1. orthorhombic NiOZr<sub>3</sub> in Cmcm: HSE06 computed band gap 0.00 eV
2. monoclinic ordered Cu<sub>2</sub>Sn<sub>0.5</sub>Ge<sub>0.5</sub>S<sub>3</sub> in Cm: optB86b-vdW computed band gap 0.00 eV
3. orthorhombic Pb<sub>3</sub>S<sub>2</sub>Se in Cmcm: GW (G0W0 from HSE06) computed band gap 1.51 eV
4. tetragonal AgCLu<sub>2</sub>Ru in P4/mmm, on the lattice of La2RuAgC: HSE06 computed band gap 0.00 eV
5. In2PbBr2I2 in C2/m, +2.4% biaxial strain in the (100) plane, other dimensions held: HSE06 computed band gap 2.27 eV
6. tetragonal ordered Pd<sub>2</sub>Ge<sub>0.5</sub>Si<sub>0.5</sub> in P4/mmm: HISS computed band gap 0.00 eV
7. FePd2Al3 in P-3m1: HISS (remark: not the ground state) computed band gap 0.00 eV
8. La2FeAlO6 in I4/m, +3% biaxial strain in the (001) plane, other dimensions held: HISS (remark: not the ground state) computed band gap 4.52 eV
9. α-RbN3 in I4/mcm: HISS+SOC computed band gap 6.07 eV
10. monoclinic nickel phosphorus triselenide in C2/m, +1.2% biaxial strain in the (001) plane: HSE06 (remark: not the ground state) computed band gap 1.62 eV; vs lab value: unstrained NiPSe3 (C2/m): optical gap 1.2 eV
11. tetragonal NbTa<sub>2</sub>W<sub>5</sub> in I4/mmm, on the lattice of NbW5Mo2: rMS-RPBEl computed band gap 0.00 eV
12. monoclinic zirconium triselenide in P2<sub>1</sub>/m, +3% biaxial strain in the (001) plane, other dimensions held: GFN1-xTB (tight binding) computed band gap 0.40 eV; vs lab value: unstrained ZrSe3 (P21/m): band gap 1.1 eV (single crystal, 295 K, optical absorption)
13. rhombohedral Al<sub>3</sub>As<sub>6</sub>Ga<sub>4</sub>P in R3m, -3% uniaxial strain along [0001]: rSCAN computed band gap 1.14 eV
14. rhombohedral Ga<sub>5</sub>InSb<sub>6</sub> in R3, +2% biaxial strain in the (0001) plane, other dimensions held: r2SCAN0 computed band gap 1.07 eV
15. trigonal ordered Mg<sub>0.5</sub>Zn<sub>0.5</sub>S in P3m1: vdW-DF3-opt2 computed band gap 2.32 eV
16. hexagonal lanthanum fluoride selenide in P6<sub>3</sub>/mmc: HSE06 computed band gap 2.63 eV; vs lab value: band gap 2.81 eV (powder, diffuse reflectance)
17. monoclinic CsKLi<sub>2</sub>Se<sub>4</sub>Zr in P2, -3% uniaxial strain along [100]: HSE06 computed band gap 3.34 eV
18. cubic CoSiV in F-43m: LDA computed band gap 0.50 eV
19. orthorhombic BeHg<sub>2</sub>Se<sub>2</sub>Te in Imm2: HSE06 computed band gap 0.86 eV
20. Sr2ScTaO6 in I4/m: HSE06 computed band gap 5.08 eV
21. tetragonal Co<sub>2</sub>MgMn in P4/mmm, -2.25% biaxial strain in the (001) plane, other dimensions held: r2SCAN+SOC computed band gap 0.00 eV
22. orthorhombic Lu<sub>3</sub>O<sub>7</sub>Ta in C222<sub>1</sub>: DD-PBE0 computed band gap 5.61 eV
23. TiZrS3Se in Cm, on the lattice of HfZrS3Se: r2SCAN+D3(BJ) computed band gap 0.70 eV
24. monoclinic TlCdFI2 in P2_1/m: DD-PBE0 computed band gap 3.64 eV
25. monoclinic LaPd<sub>2</sub>Sn<sub>2</sub> in C2/m: HSE06 computed band gap 0.00 eV
26. Ga3BP4 in Amm2: r2SCAN+D3(BJ) computed band gap 1.10 eV
27. monoclinic titanium(IV) sulfide in P2<sub>1</sub>/c: r2SCANh computed band gap 0.86 eV; vs lab value: TiS2 (1T, P-3m1): band gap 0.17 eV
28. Cu2GaBTe4 in I-4, +1% uniaxial strain along [100]: r²SCAN computed band gap 1.02 eV
29. trigonal Cl<sub>6</sub>LiRbSn in P312, +0.8% biaxial strain in the (0001) plane: r²SCAN computed band gap 3.55 eV
30. half-Heusler AuScSn in F-43m: GW (G0W0 from PBE) computed band gap 0.16 eV
31. tetragonal CMo<sub>2</sub>N<sub>2</sub>Zr in I4/mmm: r²SCAN computed band gap 0.00 eV
32. CoNi3Ag2 in P2/m, on the lattice of CoNi3Cu2: HSE06 computed band gap 0.00 eV